First-principles data

hexagonal MgI<sub>2</sub> (P6<sub>3</sub>mc, hexagonal) by HSE06+D3(BJ) → calculated minimum direct band gap 4.796 eV
Ag2CaSnS4 (I-42m) by sX-LDA → calculated minimum direct band gap 1.892 eV
rhombohedral LaCoH<sub>6</sub> (R-3m, rhombohedral), -1% (0001) biaxial strain by GGA-PBEsol → calculated minimum direct band gap 1.712 eV
perovskite KZnF<sub>3</sub>, under 10 GPa pressure by HISS → calculated minimum direct band gap 10.13 eV
monoclinic KBr<sub>2</sub> (C2/m, monoclinic), +4.5% (100) biaxial strain by TASK → calculated minimum direct band gap 2.978 eV
trigonal GaAl<sub>2</sub>Sb<sub>3</sub> (P3m1, trigonal), under 8 GPa pressure by RS-DDH → calculated minimum direct band gap 1.484 eV
tetragonal Ga<sub>2</sub>AsSb (P-4m2, tetragonal), ε<sub>biax</sub> = +2.25% in the (001) plane, all other strains zero by HSE → calculated minimum direct band gap 0.509 eV; vs experiment: unstrained GaAs0.5Sb0.5 (alloy, F-43m): band gap = 0.81 eV
rhombohedral Ga<sub>2</sub>Al<sub>3</sub>P<sub>5</sub> (R3m, rhombohedral), under 4 GPa pressure by rSCAN → calculated minimum direct band gap 2.531 eV
cubic Hf<sub>4</sub>Au<sub>4</sub>InGa<sub>3</sub> (P-43m, cubic) by DD-r2SCANH → calculated minimum direct band gap 0.825 eV
rhombohedral Ba<sub>3</sub>Cd<sub>3</sub>SbAs<sub>2</sub>H<sub>3</sub> (R3, rhombohedral) by HSEsol → calculated minimum direct band gap 1.788 eV, harmonic average of the effective mass of holes over crystal directions 0.344 mₑ, shear modulus (VRH average) 29.90 GPa, aggregate Young's modulus Y (VRH) 73.43 GPa, elastic constant C<sub>11</sub> 110.1 GPa, elastic constant C<sub>12</sub> 37.04 GPa
monoclinic KTl<sub>2</sub>TaO<sub>4</sub> (Cm, monoclinic) by TPSSh → calculated minimum direct band gap 4.085 eV
tetragonal BaAg<sub>2</sub>Te<sub>2</sub> (I4/mmm, tetragonal) by r2SCAN-L → calculated minimum direct band gap 1.216 eV
wurtzite BeO by evGW0@r2SCAN → calculated minimum direct band gap 11.21 eV; vs experiment: band gap = 10.6 eV (wurtzite)
ZrSHCl (R3m), +2.4% uniaxial strain along [1-100] by HSE06+D3(BJ) → calculated minimum direct band gap 3.032 eV, strain energy 4.933 meV per atom, tension-positive uniaxial stress 4.029 GPa
CaHfGeO5 (C2/c), +3% biaxial strain in the (001) plane, other dimensions held by mBJ → calculated minimum direct band gap 5.628 eV
rhombohedral Zn<sub>5</sub>SSe<sub>4</sub> (R3m, rhombohedral) by optB86b-vdW → calculated minimum direct band gap 1.322 eV; vs experiment: ZnS0.2Se0.8 (P63mc): band gap = 2.84 eV (nanostructure, UV-vis absorption edge)
trigonal Sn<sub>2</sub>BO<sub>3</sub>Br (P321, trigonal) by HSE → calculated minimum direct band gap 3.557 eV
monoclinic MgZnHfTiN<sub>4</sub> (P2/m, monoclinic), -1.2% (001) biaxial strain by AM05+U+SOC → calculated minimum direct band gap 0.681 eV
NaLuO2 (P63/mmc) by r²SCAN → calculated minimum direct band gap 4.154 eV
NaTaN2 (R-3m) by HSE06@PBE → calculated minimum direct band gap 3.147 eV
cubic Zn<sub>2</sub>ZrO<sub>4</sub> (Fd-3m, cubic) by vdW-DF3-opt2 → calculated minimum direct band gap 2.838 eV
monoclinic TiPt<sub>3</sub>S<sub>3</sub>Se<sub>5</sub> (Pm, monoclinic) by HSE06+D3(BJ) → calculated minimum direct band gap 0.606 eV
PbSn2ZnS4 (Cm), +3% biaxial strain in the (100) plane, other dimensions held by HSE → calculated minimum direct band gap 2.133 eV, strain energy 9.020 meV per atom, half-trace of the in-plane stress tensor (compression negative) 1.726 GPa
monoclinic GaAl<sub>4</sub>As<sub>2</sub>N<sub>3</sub> (C2, monoclinic) by HSE → calculated minimum direct band gap 2.209 eV
rhombohedral In<sub>3</sub>AlP<sub>4</sub> (R3m, rhombohedral), same cell size and shape as In<sub>3</sub>AlAs<sub>4</sub> by LDA → calculated minimum direct band gap 0.256 eV; vs experiment: In3AlP4 (alloy, P63mc): band gap = 2.05 eV (nanostructure, 300 K, cathodoluminescence)
orthorhombic ZnGeO<sub>3</sub> (Amm2, orthorhombic) by HSE → calculated minimum direct band gap 3.294 eV
orthorhombic BaCaSnSb<sub>2</sub> (Cmc2<sub>1</sub>, orthorhombic) by HSE → calculated minimum direct band gap 0.955 eV
Cu3Sc3SiSe8 (P-4), -3.6% biaxial strain in the (001) plane by r2SCANh → calculated minimum direct band gap 2.374 eV
monoclinic KRbLaBiSe<sub>4</sub> (P2/m, monoclinic) by r2SCAN50 → calculated minimum direct band gap 4.509 eV
cubic Cd<sub>3</sub>ZnS<sub>4</sub> (P-43m, cubic), under 1.5 GPa pressure by HSE → calculated minimum direct band gap 2.229 eV
trigonal LaTiTaO<sub>6</sub> (P-31c, trigonal), +1% (0001) biaxial strain by HSE → calculated minimum direct band gap 5.235 eV
monoclinic MgSbO<sub>2</sub>F (P2<sub>1</sub>/m, monoclinic), uniaxial strain ∥ [001]: +2%, transverse dimensions constant by BEEF-vdW → calculated minimum direct band gap 3.666 eV